Calculated properties

Compound; Symmetry; Case; Theory; Remark; Result; observed
trigonal ordered GaSe0.5S0.5; P-3m1; -; HSE06@PBE; -; "computed maximum gap around the Fermi energy 1.955 eV; computed highest occupied to lowest unoccupied eigenvalue gap 1.955 eV"; -
tetragonal B1 W2; I4/mcm; neutral N_i defect, (001)-oriented, in-plane biaxial strain of -2%, supercell size 24 atoms; WC; -; density of states N(E) averaged over approximately EF ± 0.4 eV 0.520 states/eV per atom; -
monoclinic Al2 In1 O8 Sc1 Zn2; Pm; -; WC; doubtful; hole effective mass (harmonic mean over directions) 1.790 m0; -
rhombohedral ordered Al0.5InGa0.5O3; R3; -; PBEsol; -; me* 0.22 m0; -
BiI3; P-31m; sheet, 2 layers; optB86b-vdW; -; ionization energy 6.51 eV; BiI3 (R-3): ionisation energy = 6 eV (film, ultraviolet photoelectron spectroscopy)
cubic ordered Zr0.75Ti0.25N; Pm-3m; neutral V_Ti defect, 32-atom supercell; PBEsol; -; density of states N(E) averaged over approximately EF ± 0.4 eV 0.360 states/eV per atom; -
orthorhombic Co2 Si1; Pnma; -; LDA; -; magnetization M 0.24 μ_B/atom; -
trigonal ordered ZrS1.5Se0.5; P3m1; -; GFN1-xTB (tight binding); doubtful: it relaxed to a cell whose proportions differ from the given one's by over 8%; density of states N(E) averaged over approximately EF ± 0.4 eV 0.575 states/eV per atom; -
cubic ordered LiZnAs0.25P0.75; P-43m; -; PBEsol; -; "longitudinal wave velocity of the polycrystalline aggregate 5.833 km/s; isotropic aggregate VS 3.594 km/s; Debye temperature from elastic constants 472.0 K"; -
tetragonal Ag1 Cu1 In4; I422; -; PBEsol; -; average volume per atom 20.4 Å3/atom; -
cubic Cs1 H6 K1 Mn1; F-43m; -; LDA; -; maximum site-projected spin moment 3.352 μ_B; -
double perovskite Ba2CaOsO6(110) surface; -; 6.0 Å slab; PBE; -; surface formation energy 0.86 J/m^2; -
tetragonal Cs2 F1 I1(100) surface; P4/mbm; 17.4 Å slab; HSE06; -; ionization energy 3.93 eV; -
hexagonal Pb2 W1(0001) surface; P6222; 5.1 Å slab; PBE; -; "average nearest-neighbour interatomic distance 2.759 Å; slab thickness between the outermost nuclei 3.415 Å; shortest interatomic distance 2.759 Å"; -
zinc-blende ZnS(110) surface; -; 3.9 Å slab; PBE; -; ionization energy 6.14 eV; ionisation energy = 7.5 eV ((110) face, photoemission)
orthorhombic ordered LaPd2As0.5P1.5; Amm2; -; LAK; doubtful: it includes the strain energy of another functional's geometry; formation energy referenced to the I4/mmm phases of LaPd2As2 and LaPd2P2 5.222 meV atom⁻¹; -
orthorhombic Ge1 Si4 Sn1(010) surface; Imm2; slab thickness 12.0 Å, H-passivated; WC; doubtful: it includes the strain energy of another functional's geometry; surface energy γ relative to the bulk crystal and gas-phase H2 0.201 J/m^2; -
dhcp Al; P63/mmc; neutral V_Al defect (site 2 of 2), 48-atom supercell; r2SCAN+D4; -; density of states N(E) averaged over approximately EF ± 0.4 eV 0.353 states/eV per atom; -
Cd1 I2; -; Tl_Cd defect in a sheet, 1/12 substitution; rSCAN; -; electron affinity χ 5.91 eV; -
monoclinic ordered In0.4Ga0.4Al0.2As; Cm; Cd_In defect (site 1 of 2), 1/6 substitution; PET-MAD-S 1.6 (machine-learned potential); -; energy of substitution 0.75 eV; -
hexagonal In1 S1; P-6m2; neutral S_i defect, 32-atom host supercell, In-rich regime; MACE-MPA-0+D3(BJ) (machine-learned potential); -; E_f 2.54 eV; -
monoclinic ordered Cd0.2Zn0.8Se; Cm; neutral V_Se defect (site 4 of 5), 30-atom supercell; HSE06@PBE; -; "computed maximum gap around the Fermi energy 1.913 eV; computed highest occupied to lowest unoccupied eigenvalue gap 1.913 eV"; Cd0.2Zn0.8Se (alloy, zincblende, F-43m): band gap = 2.37 eV (film, 300 K, spectroscopic ellipsometry)
rhombohedral Al4 Ni3 Pt1; R3; -; PBE; doubtful; density of states N(E) averaged over approximately EF ± 0.4 eV 0.278 states/eV per atom; -
trigonal Cd1 Mg3 O6 Zn2; P31m; -; r2SCAN; -; "unit-cell edge length a 5.746 Å; c lattice constant 5.236 Å"; -